DFT results

According to DFT (PBE), Al2Si2Sr [P-3m1] ((0001) in-plane biaxial strain of +3%) has a cell length a of 4.333 Å, a c-axis lattice parameter of 7.309 Å, a theoretical density of 2.763 g/cm^3, an average distance from each atom to its closest neighbor of 2.711 Å, a minimum first-shell distance around Sr of 3.216 Å and a maximum first-shell Sr–neighbour separation r_max of 3.216 Å. As measured, unstrained Al2Si2Sr (trigonal CaAl2Si2-type, P-3m1) has a = 4.19, c = 7.429 Å (powder XRD).
At the DFT (PBEsol) level, Al3As5Ga3N [Pm] shows a cell length a of 5.388 Å, a b-axis length of 3.849 Å, a c-axis lattice parameter of 11.73 Å, a theoretical density of 4.635 g/cm^3, an average distance from each atom to its closest neighbor of 2.272 Å and a β angle of the conventional unit cell of 90.14 deg.
At the DFT (PBE) level, TlNiO3 [R3c] shows a cell length a of 5.382 Å, a c-axis lattice parameter of 13.32 Å, a theoretical density of 9.274 g/cm^3 and an average distance from each atom to its closest neighbor of 2.009 Å.
According to r2SCAN meta-GGA, AlAsBSb [R3m] has a cell length a of 3.871 Å, a c-axis lattice parameter of 19.67 Å, a theoretical density of 4.577 g/cm^3, an average distance from each atom to its closest neighbor of 2.331 Å, a minimum first-shell distance around B of 2.278 Å and a maximum first-shell B–neighbour separation r_max of 2.320 Å.
At the DFT (PBE) level, Li3CuC2O6 [C2/m] (at 12 GPa) shows a cell length a of 8.379 Å, a b-axis length of 4.951 Å, a c-axis lattice parameter of 5.330 Å, a theoretical density of 3.375 g/cm^3, an average distance from each atom to its closest neighbor of 1.523 Å and an average Cu-site bond length (4 nearest neighbors) of 2.051 Å.
At the DFT (PBE) level, Al24CrCu [C2/m] shows a cell length a of 10.67 Å, a b-axis length of 7.492 Å, a c-axis lattice parameter of 10.72 Å and a β angle of the conventional unit cell of 90.20 deg.
At the r2SCAN meta-GGA level, ordered Sn0.875Si0.125 [P3m1] shows a cell length a of 4.540 Å, a c-axis lattice parameter of 14.90 Å, a theoretical density of 5.361 g/cm^3, an average distance from each atom to its closest neighbor of 2.753 Å, a minimum first-shell distance around Si of 2.630 Å and a maximum first-shell Si–neighbour separation r_max of 2.727 Å.
At the DFT (PBEsol) level, rutile O2Ti (P = 6 GPa) shows a cell length a of 4.548 Å, a c-axis lattice parameter of 2.928 Å, a theoretical density of 4.379 g/cm^3, an average distance from each atom to its closest neighbor of 1.934 Å and an average Ti-site bond length (6 nearest neighbors) of 1.940 Å. In the lab, O2Ti (rutile, P42/mnm) at ambient pressure shows a = 4.593 Å and a density of 4.25 g/cm³ (synthetic).
At the PBE+D3(BJ) level, MoSe4Sn [P2_1/m] shows a cell length a of 6.284 Å, a b-axis length of 3.577 Å, a c-axis lattice parameter of 12.18 Å, a theoretical density of 6.526 g/cm^3, an average distance from each atom to its closest neighbor of 2.612 Å and a β angle of the conventional unit cell of 99.49 deg.
According to PBE+U, CrF8Li3Na2 [R-3m] has a cell length a of 6.182 Å and a c-axis lattice parameter of 15.72 Å.
According to PBE+D3(BJ), ReS2Te2V [P-6m2] ((0001) in-plane biaxial strain of +2%) has a cell length a of 3.326 Å, a c-axis lattice parameter of 12.11 Å, a theoretical density of 7.964 g/cm^3, an average distance from each atom to its closest neighbor of 2.546 Å, a minimum first-shell distance around V of 2.383 Å and a maximum first-shell V–neighbour separation r_max of 2.383 Å.
According to DFT (PBE), Y4Fe3B6 [R-3m] has a cell length a of 5.330 Å and a c-axis lattice parameter of 21.86 Å.
According to r2SCAN meta-GGA, HgSTeZn [P3m1] ((0001) in-plane biaxial strain of -0.75%) has a cell length a of 4.231 Å, a c-axis lattice parameter of 13.95 Å, a theoretical density of 6.537 g/cm^3, an average distance from each atom to its closest neighbor of 2.526 Å, a minimum first-shell distance around Hg of 2.552 Å and a maximum first-shell Hg–neighbour separation r_max of 2.815 Å.
According to DFT (PBE), Fe3NiPdPt [Amm2] (ε_[100] = -1.6%, uniaxial) has a cell length a of 2.631 Å, a b-axis length of 7.444 Å, a c-axis lattice parameter of 15.95 Å, a theoretical density of 11.22 g/cm^3, an average distance from each atom to its closest neighbor of 2.576 Å and a minimum first-shell distance around Fe of 2.528 Å.
At the DFT (PBE) level, wurtzite SZn [P6_3mc] shows a cell length a of 3.843 Å, a c-axis lattice parameter of 6.302 Å, a theoretical density of 4.016 g/cm^3 and an average distance from each atom to its closest neighbor of 2.355 Å. As measured, SZn (P63mc) has a = 3.82, c = 6.26 Å (wurtzite, 300 K) and a density of 4.09 g/cm³ (wurtzite 2H, X-ray density).
According to DFT (PBEsol), NaO2V [C2/m] ((100) in-plane biaxial strain of +0.8%) has a cell length a of 5.052 Å, a b-axis length of 2.928 Å, a c-axis lattice parameter of 5.744 Å, a theoretical density of 4.353 g/cm^3, an average distance from each atom to its closest neighbor of 2.093 Å and a minimum first-shell distance around Na of 2.329 Å. In experiments on NaO2V (C2/m), a = 5.176, b = 3.008, c = 5.634 Å (powder, 91.5 K, diffraction, on the paper's own axes).
According to rVV10, ReTe4V [P-6m2] (P = 3 GPa) has a cell length a of 3.619 Å, a c-axis lattice parameter of 13.15 Å, a theoretical density of 8.323 g/cm^3, an average distance from each atom to its closest neighbor of 2.715 Å and an average V-site bond length (6 nearest neighbors) of 2.710 Å.
According to DFT (PBE), ordered Zr0.25Ti0.75N [C2/m] (ε_[001] = +1.5%, uniaxial) has a cell length a of 10.13 Å, a b-axis length of 3.061 Å, a c-axis lattice parameter of 5.420 Å, a theoretical density of 5.837 g/cm^3, an average distance from each atom to its closest neighbor of 2.120 Å and a minimum first-shell distance around N of 2.084 Å.
According to DFT (PBE), Mn3S2Se [I-4m2] (-3.6% biaxial strain in the (001) plane) (remark: not the ground state) has a cell length a of 3.911 Å, a c-axis lattice parameter of 18.02 Å, a theoretical density of 3.709 g/cm^3, an average distance from each atom to its closest neighbor of 2.447 Å, a minimum first-shell distance around Se of 2.540 Å and a maximum first-shell Se–neighbour separation r_max of 2.540 Å.
According to DFT (PBEsol), HfO8Si3 [C2/m] has a cell length a of 8.568 Å, a b-axis length of 5.732 Å, a c-axis lattice parameter of 4.353 Å, a theoretical density of 6.075 g/cm^3, an average distance from each atom to its closest neighbor of 1.809 Å and a β angle of the conventional unit cell of 92.28 deg.
At the DFT (PBE) level, Al2LaO6Ti [I-42m] (P = 1.5 GPa) shows a cell length a of 5.208 Å, a c-axis lattice parameter of 7.523 Å, a theoretical density of 5.480 g/cm^3 and an average distance from each atom to its closest neighbor of 1.983 Å.
According to DFT (PBEsol), CoNiRuSi6 [Imm2] has a cell length a of 3.788 Å, a b-axis length of 5.529 Å, a c-axis lattice parameter of 11.49 Å, a theoretical density of 5.345 g/cm^3 and an average distance from each atom to its closest neighbor of 2.319 Å.
At the r2SCAN meta-GGA level, In2N7Sc5 [C2/m] shows a cell length a of 14.06 Å, a b-axis length of 3.231 Å, a c-axis lattice parameter of 7.857 Å, a theoretical density of 5.542 g/cm^3, an average distance from each atom to its closest neighbor of 2.251 Å and a β angle of the conventional unit cell of 111.9 deg.
According to DFT (PBE), ScLuO3 [P3m1] has a cell length a of 3.484 Å, a c-axis lattice parameter of 5.715 Å, a theoretical density of 7.404 g/cm^3 and an average distance from each atom to its closest neighbor of 2.159 Å.